DFT results

Sr2Al(CO3)F5 (P21/c), at 300 K / DFT-r2SCAN / frequency at 50% cumulative lattice thermal conductivity for 100 nm grains: 50 cm⁻¹ / frequency at 90% cumulative lattice thermal conductivity for 100 nm grains: 146 cm⁻¹
orthorhombic BaCuLaSeTe2 (Cmcm, orthorhombic), CB electrons / r2SCAN + SOC (remark: The undoped crystal's own electrons and holes change the coefficient by 10 μV/K or more up to 10¹⁸ per cm³ at 900 K, and the second set's often at heavier doping and lower temperature too. Those values hang on the gap, and on giving electrons and holes the same relaxation time. r2SCAN usually makes a gap too narrow. HSE06 gives these bands a gap of 1.22 eV) / thermoelectric power at 900 K and a carrier density of 1e+18 cm⁻³: -520 μV K⁻¹ / thermoelectric power at 900 K and a carrier density of 1e+19 cm⁻³: -368 μV K⁻¹ / thermoelectric power at 900 K and a carrier density of 1e+20 cm⁻³: -182 μV K⁻¹
1T-PtSe2 (P-3m1), electrons / HSE06 + SOC / thermoelectric power at 900 K and a carrier density of 1e+18 cm⁻³: -107 μV K⁻¹ / thermoelectric power at 900 K and a carrier density of 1e+19 cm⁻³: -118 μV K⁻¹ / thermoelectric power at 900 K and a carrier density of 1e+20 cm⁻³: -193 μV K⁻¹ / thermoelectric power at 900 K and a carrier density of 1e+21 cm⁻³: -163 μV K⁻¹
alpha-MoSi2 (I4/mmm), electrons / HSE06 + SOC / thermoelectric power at 600 K and a carrier density of 1e+18 cm⁻³: 4 μV K⁻¹ / thermoelectric power at 600 K and a carrier density of 1e+19 cm⁻³: 4 μV K⁻¹ / thermoelectric power at 600 K and a carrier density of 1e+20 cm⁻³: 4 μV K⁻¹ / thermoelectric power at 600 K and a carrier density of 1e+21 cm⁻³: -3 μV K⁻¹
orthorhombic AlBa3Sb3 (Cmce, orthorhombic), 300 K / r2SCAN+rVV10 / frequency ω at which the normalized cumulative κL reaches 50%: 27 cm⁻¹ / frequency ω at which the normalized cumulative κL reaches 90%: 72 cm⁻¹
monoclinic PdSe6Ta2 (C2/m, monoclinic), CB electrons / r2SCAN + SOC (remark: The undoped crystal's own electrons and holes change the coefficient by 10 μV/K or more up to 10²¹ per cm³ at 300 K, up to 10²¹ at 600 K and up to 10²¹ at 900 K, and the second set's often at heavier doping and lower temperature too. Those values hang on the overlap, and on giving electrons and holes the same relaxation time. r2SCAN can close a real gap. HSE06 gives these bands no gap) / thermoelectric power at 300 K and a carrier density of 1e+18 cm⁻³: -15 μV K⁻¹ / thermoelectric power at 300 K and a carrier density of 1e+19 cm⁻³: -15 μV K⁻¹ / thermoelectric power at 300 K and a carrier density of 1e+20 cm⁻³: -15 μV K⁻¹ / thermoelectric power at 300 K and a carrier density of 1e+21 cm⁻³: -7 μV K⁻¹
rhombohedral sodium lutetium sulfide (NaLuS2) (R-3m, rhombohedral), mobile holes (h⁺) / HSE06 + SOC / maximum S²σ/τ at 300 K for abs(S) ≥ 100 μV/K: 7.3 ×10¹⁰ W/(m K² s)
Ba2Cu2SeSF2 (P4mm) / DFT-r2SCAN / optical permittivity ε_opt: 5.25 / ionic permittivity: 7.95 / refr. index: 2.29 / birefringence: 0.365 / below-gap reflectance: 0.154 / electronic polarisability: 22.1 Å³ per formula unit
tetragonal AgErS2 (I41md, tetragonal), mobile holes (h⁺) / DFT-HSE06 / maximum S²σ/τ at 300 K: 18 ×10¹⁰ W/(m K² s) / maximum S²σ/τ at 600 K: 39 ×10¹⁰ W/(m K² s) / maximum S²σ/τ at 900 K: 58 ×10¹⁰ W/(m K² s)
orthorhombic CuKS4Tb2 (Cmcm, orthorhombic) / DFT-r2SCAN / K root mean square displacement (1D RMSD) at 0 K: 0.063 angstrom / Tb root mean square displacement (1D RMSD) at 0 K: 0.034 angstrom / Cu root mean square displacement (1D RMSD) at 0 K: 0.051 angstrom / S root mean square displacement (1D RMSD) at 0 K: 0.051 angstrom
monoclinic Br6Pb2Pd (P21/c, monoclinic) / r2SCAN+rVV10 and r2SCAN / Fröhlich α (electrons): 5.63 / mean polar LO phonon energy: 13 meV
ZnIn2SnP4 (I-42m) / DFT-r2SCAN (remark: signs depend on the cell's orientation) / electro-optic tensor element r63: -2.48 pm/V / electro-optic tensor element r41: -2.47 pm/V
beta-silylpotassium, CB electrons / HSE06 + SOC / maximum S²σ/τ at 300 K: 13 ×10¹⁰ W/(m K² s) / maximum S²σ/τ at 600 K: 35 ×10¹⁰ W/(m K² s) / maximum S²σ/τ at 900 K: 55 ×10¹⁰ W/(m K² s)
triclinic Bi2O11Sr6 (P1, triclinic) / DFT-r2SCAN / volume: 16 A^3/atom
monoclinic AlBa2H7 (C2/c, monoclinic), CB electrons / HSE06 + SOC / maximum S²σ/τ at 300 K: 10 ×10¹⁰ W/(m K² s) / maximum S²σ/τ at 600 K: 18 ×10¹⁰ W/(m K² s) / maximum S²σ/τ at 900 K: 23 ×10¹⁰ W/(m K² s)
monoclinic AgCuGa2Se2Te2 (C2, monoclinic) / r2SCAN and r2SCAN+rVV10 / optical permittivity ε_opt: 10.0 / ionic permittivity: 2.37 / refr. index: 3.16 / birefringence: 0.051 / below-gap reflectance: 0.270 / electronic polarisability: 36.8 Å³ per formula unit
Be2Sn2AsP3 (C2), electrons / r2SCAN + SOC (remark: The undoped crystal's own electrons and holes change the coefficient by 10 μV/K or more up to 10¹⁸ per cm³ at 900 K, and the second set's often at heavier doping and lower temperature too. Those values hang on the gap, and on giving electrons and holes the same relaxation time. r2SCAN usually makes a gap too narrow. HSE06 gives these bands a gap of 1.44 eV) / maximum S²σ/τ at 300 K for abs(S) ≥ 100 μV/K: 7.2 ×10¹⁰ W/(m K² s) / maximum S²σ/τ at 600 K for abs(S) ≥ 100 μV/K: 24 ×10¹⁰ W/(m K² s)
tetragonal Ca11O18SSi4 (I4/mmm, tetragonal), CB electrons / HSE06 + SOC / maximum S²σ/τ at 300 K: 2.8 ×10¹⁰ W/(m K² s) / maximum S²σ/τ at 600 K: 7.6 ×10¹⁰ W/(m K² s) / maximum S²σ/τ at 900 K: 14 ×10¹⁰ W/(m K² s)
HfSnS3 (Pnma) / r2SCAN+rVV10 and r2SCAN / mean polar LO phonon energy: 28 meV
Cd3BeSe4 (P-43m) / r2SCAN+rVV10 and r2SCAN (remark: signs depend on the cell's orientation) / piezoelectric matrix element e14 (stress-charge form): 0.16 C m⁻²
monoclinic AgO6Se2Sr (C2/c, monoclinic) / r2SCAN and HSE06 / ν of the strongest IR band: 638 cm⁻¹ / integrated intensity of the strongest infrared absorption band: 2374 km/mol / total intensity of the IR-active modes: 5548 km/mol / highest polar longitudinal optical phonon frequency: 861 cm⁻¹
monoclinic molybdenum dibromide dioxide (MoO2Br2) (Cc, monoclinic) / r2SCAN + SOC (remark: The undoped crystal's own electrons and holes change the coefficient by 10 μV/K or more up to 10¹⁸ per cm³ at 900 K, and the second set's often at heavier doping and lower temperature too. Those values hang on the gap, and on giving electrons and holes the same relaxation time. r2SCAN usually makes a gap too narrow. HSE06 gives these bands a gap of 1.98 eV) / undoped Seebeck coefficient α at 900 K (scattering rate ∝ DOS): -269 μV K⁻¹
hexagonal AsPtSr (P63/mmc, hexagonal) / DFT-r2SCAN / λ: 0.80 / relative contribution of the three lowest phonon branches to λ: 25 % / superconducting Tc: 4.1 K / Tc^aniso: 4.5 K / McMillan superconducting critical temperature: 4.3 K / Allen–Dynes Tc: 4.4 K [expt.: superconducting temperature 2.4 K (by magnetisation, on a polycrystal)]
tetragonal Bi2IO4Tm (P4/mmm, tetragonal), CB electrons / r2SCAN + SOC / thermoelectric power at 600 K and a carrier density of 1e+18 cm⁻³: -420 μV K⁻¹ / thermoelectric power at 600 K and a carrier density of 1e+19 cm⁻³: -228 μV K⁻¹ / thermoelectric power at 600 K and a carrier density of 1e+20 cm⁻³: -79 μV K⁻¹
monoclinic P2S6Sr2 (P21/c, monoclinic), 600 K / DFT-r2SCAN / phononic part of the thermal conductivity for heat flow along the crystallographic a axis: 0.86 W/mK / κL,b: 0.90 W/mK / c-axis phonon thermal conductivity kph: 1.0 W/mK
rhombohedral B6In4O15 (R3, rhombohedral), mobile holes (h⁺) / r2SCAN + SOC / thermoelectric power at 300 K and a carrier density of 1e+18 cm⁻³: 690 μV K⁻¹ / thermoelectric power at 300 K and a carrier density of 1e+19 cm⁻³: 492 μV K⁻¹ / thermoelectric power at 300 K and a carrier density of 1e+20 cm⁻³: 294 μV K⁻¹ / thermoelectric power at 300 K and a carrier density of 1e+21 cm⁻³: 102 μV K⁻¹
orthorhombic BaS4Tb2 (Pnma, orthorhombic), 300 K / r2SCAN+rVV10 / phononic part of the thermal conductivity for heat flow along the crystallographic a axis: 2.4 W/mK / κL,b: 5.3 W/mK / c-axis phonon thermal conductivity kph: 2.7 W/mK
tetragonal Ag2BInS4 (I-4, tetragonal) / DFT-r2SCAN / cv at 298 K: 0.368 J/g·K
trigonal AlPSi (P3m1, trigonal), 300 K / DFT-r2SCAN / lattice thermal conductivity along the a axis within a single 100 nm grain: 35 W/mK / grain-interior phonon thermal conductivity parallel to b at 100 nm grain size: 35 W/mK / c-axis κph within one 100 nm crystallite: 26 W/mK
cubic AlCHo3 (Pm-3m, cubic), CB electrons / r2SCAN + SOC (remark: The undoped crystal's own electrons and holes change the coefficient by 10 μV/K or more up to 10²⁰ per cm³ at 300 K, up to 10²⁰ at 600 K and up to 10²¹ at 900 K, and the second set's often at heavier doping and lower temperature too. Those values hang on the overlap, and on giving electrons and holes the same relaxation time. r2SCAN can close a real gap. In the DFT code and without spin-orbit coupling, HSE06 gives these bands no gap) / thermoelectric power at 300 K and a carrier density of 1e+18 cm⁻³: -32 μV K⁻¹ / thermoelectric power at 300 K and a carrier density of 1e+19 cm⁻³: -34 μV K⁻¹ / thermoelectric power at 300 K and a carrier density of 1e+20 cm⁻³: -49 μV K⁻¹ / thermoelectric power at 300 K and a carrier density of 1e+21 cm⁻³: -36 μV K⁻¹
delta-aluminium oxyhydroxide (Pmn21, orthorhombic), 600 K / DFT-r2SCAN / frequency at 50% cumulative lattice thermal conductivity for 100 nm grains: 239 cm⁻¹ / frequency at 90% cumulative lattice thermal conductivity for 100 nm grains: 479 cm⁻¹
MgZn2Se3 (Cc) / DFT-r2SCAN / volume: 24 A^3/atom